According to PBEsol, t-HfO2 (-0.8% (001) biaxial strain) has an average volume per atom of 10.7 Å3/atom. In experiments on unstrained HfO2 (P21/c), the volume is 11.53 Å³/atom (diffraction).

At the PET-OMAD-S (machine-learned potential) level, Mg3Se2S (space group Imm2) shows an average volume per atom of 24.9 Å3/atom.

At the PBEsol level, trirutile MgTa2O6 (under 8 GPa pressure) shows an electron band mass of 1.25 m_0.

According to r2SCAN, PtPdGeSi (space group P21/m) (+1% biaxial strain in the (100) plane) has a longest Si bond length in the first coordination shell of 2.592 angstrom and an ε_⊥ (normal to the (100) plane) of -0.891 %.

According to PBE, Al3PAs2 (space group I-4m2) (+3.6% uniaxial strain parallel to [001]) has an a-axis length of 3.957 angstrom, a lattice parameter c of 17.55 angstrom, a crystallographic density D_x of 3.162 g/cc, a mean nearest-neighbour (NN) spacing of 2.451 angstrom, a shortest P–neighbor distance in the first coordination shell of 2.420 angstrom and a longest P bond length in the first coordination shell of 2.420 angstrom.

According to revPBE, In2MnFeO6 (space group R3) (remark: not the ground state) has a total magnetic moment per atom of 0.72 μ_B/atom.

At the PBEsol level, Ba2SrZr2Nb2O12 (space group R-3m) shows a computed E_g (direct) of 2.144 eV.

At the PBE level, LiNiO6Cl (space group P312) (+1% biaxial strain in the (11-20) plane) shows an a-axis length of 4.714 angstrom, a lattice parameter c of 4.771 angstrom, a crystallographic density D_x of 3.589 g/cc, a mean nearest-neighbour (NN) spacing of 1.768 angstrom, a shortest Li–neighbor distance in the first coordination shell of 2.214 angstrom and a longest Li bond length in the first coordination shell of 2.267 angstrom.

According to r2SCAN, PtPb2 (space group I4/mcm) has a B_0 of 84 GPa.

At the rigid-ion Morse (force field) level, GeSi3O8 (space group C2/m) (+2% uniaxial strain parallel to [001]) shows an E_strain of 3.614 meV per atom and a uniaxial stress σ (positive in tension) of 6.654 GPa.

At the PBEsol level, NiCo3 (space group Pm-3m) shows a crystallographic density D_x of 9.417 g/cc, a mean nearest-neighbour (NN) spacing of 2.449 angstrom, an a-axis length of 3.463 angstrom and an average of the 12 shortest interatomic distances from the Ni site of 2.449 angstrom.

According to PET-OMAD-S (machine-learned potential), GaAl3 (space group C2/m) (-3% (001) biaxial strain) has an E_strain of 9.055 meV per atom and an average in-plane normal stress (+ tensile, − compressive) of -2.956 GPa.

According to PBE, Hf6Ni7Ga16 (space group Fm-3m) has a ΔE_f of -0.45 eV per atom.

At the LDA level, SnSiO4 (space group Cmmm) ([100] axis strained by +1%, remaining dimensions unchanged) shows a computed E_g (direct) of 2.249 eV.

According to PBEsol, PbSiGe2 (space group Pmm2) has an a-axis length of 4.145 angstrom, a b-axis length of 4.188 angstrom, a lattice parameter c of 5.989 angstrom, a crystallographic density D_x of 6.079 g/cc, a mean nearest-neighbour (NN) spacing of 2.514 angstrom and a shortest Pb–neighbor distance in the first coordination shell of 2.639 angstrom.

At the PET-OMat-S (machine-learned potential) level, K2NiF4 (space group I4/mmm) (+2.4% (001) biaxial strain) shows an E_strain of 5.190 meV per atom and an average in-plane normal stress (+ tensile, − compressive) of 2.103 GPa.